Computed values

## CsGaTe2 [C2]
PBE results
magnetic moment: 0.00 μB per atom

## ZrSn2S6 [P-31m]
r2SCAN+rVV10 results
formation energy: -0.87 eV per atom

## BaLaFe7 [R-3m]
PBE with spin-orbit coupling in second variation results
anisotropy constant K in PBE: -0.59 MJ/m³
anisotropy energy per magnetic atom in PBE: -0.082 meV
orbital moment of the most magnetic atom in PBE: 0.053 μB

## NaCo3CrS5 [Cm]
r2SCAN results
largest atomic moment: 2.75 μB
magnetisation: 0.00 T
lead of parallel spins over the best other order: -120 meV per magnetic atom

## Ba3V2O8 [R-3m]
r2SCANh results
theoretical least direct gap: 5.31 eV
density: 5.19 g/cm³
observed: optical gap 3.57 eV (powder, diffuse reflectance edge), density 5.14 g/cm³ (hexagonal, 298 K)

## TaCoP [P-62m]
r2SCAN results
magnetic moment: 0.00 μB per atom

## calcite-type VBO3 [R-3c]
r2SCAN+rVV10 results
largest atomic moment: 1.59 μB
magnetisation: 0.53 T
lead of parallel spins over the best other order: 11.4 meV per magnetic atom
observed: saturation moment per atom 0.362 μB (single crystal, static magnetisation)

## CsLuF4 [P-3m1]
HSE06 results
formation energy: -3.74 eV per atom

## Na2AgBr3 [P-3m1]
HSE06 results
theoretical band gap: 3.82 eV

## Ni2PtO4 [Cmmm]
PBE+U results
density: 7.75 g/cm³

## Pb3(PO4)2 [C2]
PBE results
formation energy: -1.87 eV per atom
observed: Pb3(PO4)2 (C2/c): formation enthalpy -620.3 kcal/mol (single crystal, 298 K)

## CsBr3 (cesium tribromide) [Pnma]
r2SCAN+rVV10 results
density: 4.08 g/cm³
energy above competing phases: -14 meV/atom
cohesive energy: 2.41 eV/atom

## Mg3Au2In3 [P4/mmm]
PBE results
volume: 21.9 Å³ per atom

## CaPbO3 [Pnma]
r2SCAN results
formation energy: -1.95 eV per atom

## CaTeO4 (calcium tellurate) [Pbcn]
r2SCAN results
theoretical band gap: 3.22 eV

## NaAl3P2S2 [P-4m2]
r2SCAN results
formation energy: -1.04 eV per atom